crystal & space group & system & theory & remark & result & measured \\
\hline
monoclinic BaCaAl$_4$O$_8$ & Pm, monoclinic & biaxial ε$_∥$ = -2.25%, (100) plane & hybrid DFT (HSE06) & - & cell volume per atom 10.9 Å³ per atom & - \\
Zr2Fe2GeSb & I-42d & no spin & DFT-LDA & - & electronic DOS in a window of about ±0.4 eV centered on the Fermi energy 1.574 states/eV per atom & - \\
tetragonal Mo$_2$CrRhN & P4/mmm, tetragonal & - & DFT (PBEsol) & - & ρ 9.644 g/cm³; average distance from each atom to its closest neighbor 2.125 Å; length of lattice vector a 4.039 Å; unit cell dimension c 3.809 Å; average distance from the Rh site to its 12 nearest neighbors 2.802 Å & - \\
LuSc5Se4O4 & P-1 & - & MACE-MPA-0 (machine-learned potential) & - & E$_f$ -2.40 eV/atom & - \\
orthorhombic Nb$_3$VCr$_2$Co$_2$ & Pmm2, orthorhombic & - & PET-OMat-S (machine-learned potential) & - & cell volume per atom 14.1 Å³ per atom & - \\
tetragonal Li$_4$Zn$_5$ & I4/mmm, tetragonal & - & DFT (r2SCAN) & - & E$_f$ -0.16 eV/atom & - \\
orthorhombic In$_3$Al$_2$Sb$_2$As$_3$ & Imm2, orthorhombic & - & PET-MAD-S 1.6+D3(BJ) (machine-learned potential) & - & compression modulus 56 GPa & - \\
trigonal MgHg$_2$Zn$_3$Te$_6$ & P3m1, trigonal & ε$_{biax}$ = -3.6% in the (10$\bar{1}$0) plane, all other strains zero & HSEsol & - & computed electronic band gap 1.23 eV & - \\
tetragonal TiTaNiCu$_2$ & P4/nmm, tetragonal & - & DFT-LDA & - & computed electronic band gap 0.00 eV & - \\
orthorhombic Fe$_3$Pt$_2$Pd & Imma, orthorhombic & ferromagnetic (110) sheets with alternating magnetization & DFT (PBEsol) & - & computed electronic band gap 0.00 eV & - \\
CaScCu2Ge2 & P-3m1 & - & DFT (PBEsol) & - & computed electronic band gap 0.00 eV & - \\
MgCdBe2Se4 & P3m1 & - & r²SCAN+D3(BJ) & - & computed electronic band gap 2.12 eV & - \\
trigonal WMo$_2$Se$_4$Te$_2$ & P3m1, trigonal & [11$\bar{2}$0] axis strained uniaxially by +1.2% & HSE06+D3 & - & length of lattice vector a 3.338 Å; unit cell dimension c 20.75 Å; ρ 7.800 g/cm³; average distance from each atom to its closest neighbor 2.570 Å; minimum first-shell distance around Te 2.668 Å; longest Te–neighbour distance in the first coordination sphere 2.676 Å & - \\
monoclinic CaS$_2$ & C2/c, monoclinic & - & mBJ & - & hole effective mass (harmonic mean over directions) 1.183 m0 & - \\
hexagonal Hf$_3$Pt$_2$PdAl$_3$ & P$\bar{6}$2m, hexagonal & - & SevenNet-l3i5 (machine-learned potential) & - & compression modulus 155 GPa & - \\
hexagonal TaMoS$_4$ & P$\bar{6}$m2, hexagonal & - & DFT-LDA & doubtful: it includes the strain energy of another functional's geometry & E$_f$ -1.14 eV/atom & - \\
tetragonal CaCuO$_2$ & P4/mmm, tetragonal & shear strain of +5.4% between the [001] and [100] directions & DFT (PBEsol) & - & electronic DOS in a window of about ±0.2 eV centered on the Fermi energy 0.178 states/eV per atom; ⟨v$_F$⟩ 6.613 10⁵ m/s; E$_{strain}$ 4.211 meV per atom; shear stress 2.175 GPa & - \\
cubic Mn$_3$Sn & Pm$\bar{3}$m, cubic & - & DFT (r2SCAN) & not the ground state & E$_f$ 0.00 eV/atom & - \\
anti-NiAs-type NbN & - & 1.5 GPa, relaxed from the NiAs prototype & PET-MAD-S 1.6 (machine-learned potential) & - & cell volume per atom 10.8 Å³ per atom & NbN (P63/mmc) at ambient pressure: volume = 10.55 Å³/atom (diffraction) \\
L10 AuCu & P4/mmm, tetragonal & biaxial ε$_∥$ = -1.5%, (100) plane & DFT (PBEsol) & - & cell volume per atom 14.1 Å³ per atom & unstrained AuCu (P4/mmm): volume = 14.39 Å³/atom (diffraction) \\
tetragonal AgNi$_2$SbTe$_4$ & I$\bar{4}$2m, tetragonal & - & MGGAC & - & electronic DOS in a window of about ±0.2 eV centered on the Fermi energy 0.719 states/eV per atom & - \\
FePd2Ni & P2/m & - & RPA@PBEsol & doubtful: it includes the strain energy of another functional's geometry & E$_f$ -0.08 eV/atom & - \\
hexagonal CsKBa$_2$Sb$_2$ & P$\bar{6}$m2, hexagonal & - & DFT (PBEsol) & - & cell volume per atom 38.8 Å³ per atom & - \\
tetragonal Li$_4$SnS$_4$ & I$\bar{4}$2m, tetragonal & - & DD-RSH-CAM & - & computed minimum vertical band gap 4.663 eV & Li4SnS4 (orthorhombic, Pnma): band gap = 3.54 eV \\